Computed values

GaAlB3N5 (#160), biaxially strained by +1.5% in the (0001) plane / HSEsol / calculated bandgap energy: 3.83 eV
GeSi3 (R-3), +1% uniaxial strain along [0001], other dimensions held / DFT (PBEsol) / calculated bandgap energy: 0.00 eV
Zr3Cd3Cu2 (P-62m), on the lattice of Zr3Au3Cu2 / DFT (PBEsol) / calculated bandgap energy: 0.00 eV
A15 V3Sn, +1% biaxial (001) strain at constant perpendicular cell length / HSE06 hybrid DFT / calculated bandgap energy: 0.00 eV [experiment: unstrained V3Sn (A15, Pm-3n): band gap 0 eV (a metal, no gap)]
BaAgSeF (P4/nmm), +1% uniaxial strain along [100] / AK13 / calculated bandgap energy: 2.57 eV
Hf2SnS2Se4 (#156), +3% biaxial (0001) strain at constant perpendicular cell length / HISS / calculated bandgap energy: 1.64 eV
tin monocarbide (SnC) (#136) / HSE06 hybrid DFT / calculated bandgap energy: 1.86 eV
cubic magnesium dioxide / evGW0@PBEsol / calculated bandgap energy: 8.01 eV [experiment: MgO2 (Pa-3): optical gap 4.41 eV (nanostructure, UV-Vis absorption)]
ZrPd3Au2 (#65), biaxially strained by +2% in the (001) plane / HSE06 hybrid DFT / calculated bandgap energy: 0.00 eV
Cs2NbO3F (#107), fixed Rb2NbO3F cell / HSE06 hybrid DFT / calculated bandgap energy: 3.01 eV
NaBiS2 (R-3m), on the lattice of NaBiSe2 / HSE06 hybrid DFT / calculated bandgap energy: 1.90 eV [experiment: NaBiS2 (alloy, Fm-3m): band gap 1.4 eV (nanostructure, optical absorption)]
In2Al3P3As2 (R3m) / DFT (PBEsol) / calculated bandgap energy: 0.82 eV
CsMgAuSeS (C2/m) / r2SCAN+D4 / calculated bandgap energy: 2.62 eV
quaternary Heusler MnCoNiSn (F-43m), +0.5% biaxial strain in the (001) plane / HISS / calculated bandgap energy: 0.00 eV
GaAl3N4 (#160), P = 12 GPa / N12-SX / calculated bandgap energy: 4.09 eV [experiment: GaAl3N4 (alloy, P63mc): band gap 5.2 eV (film, doped, 295 K, photoluminescence)]
CsRbCaCl4 (#107), biaxially strained by +1.2% in the (001) plane / HSE06 hybrid DFT / calculated bandgap energy: 6.25 eV
La2MnCoSi6 (#38), biaxially strained by -0.75% in the (001) plane / DFT-LDA / calculated bandgap energy: 0.00 eV
Sn3NO4F3 (#146) / mBJ / calculated bandgap energy: 2.66 eV
SrB2C2 (#140) / HLE17 / calculated bandgap energy: 0.70 eV
niobium iron antimonide half-Heusler / GW (G0W0@PBEsol) / calculated bandgap energy: 0.38 eV [experiment: band gap 0.41 eV (room-temperature FTIR reflectance)]
2H-tungsten disulphide, under uniaxial strain of +2% in the [11-20] direction / rev-vdW-DF2 / calculated bandgap energy: 0.93 eV [experiment: unstrained WS2 (layer-type, P63/mmc): band gap 1.35 eV]
In4SnSb (#99) / DFT-LDA / calculated bandgap energy: 0.00 eV
Ag2POF5 (#44) / evGW0@r2SCAN / calculated bandgap energy: 5.59 eV
BaAlGaTe4 (#111) / WC / calculated bandgap energy: 1.09 eV
Sc5Ga3N8 (#99) / optB88-vdW / calculated bandgap energy: 0.43 eV
SiC3O8 (#5) / DD-RSH-CAM / calculated bandgap energy: 11.64 eV
BaSr7Si16 (#6) / r2SCANh / calculated bandgap energy: 1.01 eV
RhPd (#187), fixed PtPd cell / DFT-LDA / calculated bandgap energy: 0.00 eV
CdZnTe2 (P3m1) / DFT (PBEsol) / calculated bandgap energy: 0.73 eV
pyrochlore Lu2Ti2O7 (Fd-3m), +1% biaxial strain in the (001) plane, other dimensions held / HSE06 hybrid DFT / calculated bandgap energy: 4.28 eV
Ca2LaFeO6 (#225) / EV93 (remark: not the ground state) / calculated bandgap energy: 0.64 eV
BiGaTeO6 (P312) / RS-DDH / calculated bandgap energy: 4.03 eV [experiment: band gap 3.49 eV (298 K, UV-vis diffuse reflectance)]